trigonal W$_{2}$Mo$_{2}$S$_{7}$Te [P3m1], (0001) in-plane biaxial strain of +2.25%
functional: GFN1-xTB (tight binding)
remark: doubtful: the gap is so narrow that the bands may be crossed or inverted
calculated lowest direct bandgap: 0.496 eV

tetragonal KNaSe [P4/nmm], at the lattice parameters of NaAgSe
functional: PBEsol0
calculated lowest direct bandgap: 4.909 eV

zinc-blende GaN [F$\bar{4}$3m], +0.8% axial strain in the [001] direction
functional: GW (G0W0@PBE)
calculated lowest direct bandgap: 2.382 eV
observed: unstrained GaN (zincblende, F-43m): band gap = 3.3 eV (low temperature)

tetragonal SnGeSe$_{4}$ [I$\bar{4}$], (001) in-plane biaxial strain of +0.75%
functional: HSE06@PBE
calculated lowest direct bandgap: 2.201 eV

orthorhombic InGaTe$_{2}$ [I222], (100) in-plane biaxial strain of +2%
functional: HSEsol
calculated lowest direct bandgap: 0.481 eV

hexagonal KZnP [P6$_{3}$/mmc]
functional: r2SCAN meta-GGA
calculated lowest direct bandgap: 1.382 eV

rutile GeO$_{2}$, (100) in-plane biaxial strain of +2%
functional: HSE06 hybrid DFT
calculated lowest direct bandgap: 3.298 eV
observed: unstrained GeO2 (rutile, P42/mnm): band gap = 4.68 eV

trigonal InGaS$_{2}$ [P$\bar{3}$m1]
functional: rVV10
calculated lowest direct bandgap: 0.873 eV

rhombohedral MgO$_{2}$ [R$\bar{3}$m], shear strain of +5.4% between the [1$\bar{1}$00] and [0001] directions
functional: HSE06@PBE
calculated lowest direct bandgap: 4.537 eV
observed: MgO2 (Pa-3): optical gap = 4.41 eV (nanostructure, UV-Vis absorption)

orthorhombic MgZnO$_{2}$ [Amm2]
functional: HSE06@PBE
calculated lowest direct bandgap: 4.684 eV
observed: MgZnO2 (alloy, P63mc): band gap = 4.5 eV (film)

2H-WSe$_{2}$, (0001) in-plane biaxial strain of -1.5%
functional: r2SCAN+rVV10
calculated lowest direct bandgap: 1.815 eV
observed: WSe2 (P63/mmc): smallest direct gap = 1.69 eV (as the energy of the A exciton, extrapolated to 0 K, by reflectance contrast spectroscopy, on a flake 20 nm thick)

rhombohedral In$_{3}$GaO$_{6}$ [R32], (10$\bar{1}$0) in-plane biaxial strain of +0.75%
functional: DFT (PBEsol)
calculated lowest direct bandgap: 1.341 eV

rhombohedral InAlO$_{3}$ [R3c]
functional: HSE06 hybrid DFT
calculated lowest direct bandgap: 3.869 eV

monoclinic ZrTiCl$_{8}$ [P2], (001) in-plane biaxial strain of +0.5%
functional: r2SCAN+D3(BJ)
calculated lowest direct bandgap: 2.812 eV

hexagonal WMoSe$_{4}$ [P$\bar{6}$m2], (0001) in-plane biaxial strain of +0.75%
functional: HSE06@PBE
calculated lowest direct bandgap: 1.883 eV
observed: unstrained WMoSe4 (alloy, P63/mmc): smallest direct gap = 1.6 eV (80 K, reflectance)

zinc-blende CuCl [F-43m], started as R3m
functional: PBE0
calculated lowest direct bandgap: 2.398 eV
observed: band gap = 3.4 eV (zincblende)

CaAlGaSe4 [I-4]
functional: DFT (PBEsol)
calculated lowest direct bandgap: 2.313 eV

P-AuBr, (001) in-plane biaxial strain of +0.8%
functional: r2SCAN+D3(BJ)
calculated lowest direct bandgap: 1.871 eV

rutile SnO$_{2}$
functional: LAK
calculated lowest direct bandgap: 1.927 eV
observed: band gap = 3.5 eV (approximate)

tetragonal Cs$_{2}$PbSnCl$_{6}$ [P4/m], -1% axial strain in the [110] direction
functional: DFT (PBE)
calculated lowest direct bandgap: 1.636 eV

AgAlB4C4 [P2/m]
functional: HSE06 hybrid DFT
calculated lowest direct bandgap: 1.267 eV

beta-HGaO$_{2}$
functional: PBE0@PBE
calculated lowest direct bandgap: 5.361 eV
observed: HGaO2 (α, orthorhombic, Pnma): optical gap = 5.27 eV (direct allowed, sol-gel film on quartz annealed at 300 C, UV-VIS absorption)

wurtzite MgO [P63mc]
functional: GW (G0W0@PBE)
calculated lowest direct bandgap: 5.718 eV
observed: MgO (Fm-3m): band gap = 7.7 eV (approximate)

NaLiAu2Te2 [P-3m1]
functional: WC
remark: doubtful: the gap is so narrow that the bands may be crossed or inverted
calculated lowest direct bandgap: 0.033 eV

Ba4P2FCl [C2/m]
functional: HSE06@PBE
calculated lowest direct bandgap: 1.810 eV

rhombohedral Lu$_{2}$O$_{3}$ [R$\bar{3}$c]
functional: HSE06@PBE
calculated lowest direct bandgap: 6.255 eV
observed: Lu2O3 (cubic, Ia-3): band gap = 5.8 eV

Mo4S5Te3 [Pm], +3% uniaxial strain along [010], other dimensions held
functional: DFT-LDA
remark: doubtful: the gap is so narrow that the bands may be crossed or inverted
calculated lowest direct bandgap: 0.795 eV

rock-salt AgBr [Fm-3m], +0.5% biaxial strain in the (111) plane
functional: GW (G0W0@LDA)
calculated lowest direct bandgap: 3.872 eV
observed: unstrained AgBr (phase not stated): smallest direct gap = 4.44 eV (4.2 K, exciton peak plus binding energy, optical absorption)

orthorhombic GaB$_{2}$N$_{3}$ [Cmcm], at the lattice parameters of AlB$_{2}$N$_{3}$
functional: TPSS
calculated lowest direct bandgap: 2.735 eV

orthorhombic SiO$_{2}$ [C222$_{1}$], +1% axial strain in the [001] direction
functional: GW (G0W0@PBE)
calculated lowest direct bandgap: 8.785 eV
observed: unstrained SiO2 (P42/mnm): optical gap = 8.75 eV (single crystal, 290 K, optical absorption threshold)

rhombohedral CdZn$_{4}$Se$_{5}$ [R3m]
functional: B3LYP
calculated lowest direct bandgap: 2.214 eV
observed: Cd0.2Zn0.8Se (alloy, zincblende, F-43m): band gap = 2.37 eV (film, 300 K, spectroscopic ellipsometry)

trigonal K$_{3}$NaTe$_{2}$O$_{6}$ [P$\bar{3}$], (0001) in-plane biaxial strain of -1.2%
functional: r2SCAN+D4
calculated lowest direct bandgap: 4.205 eV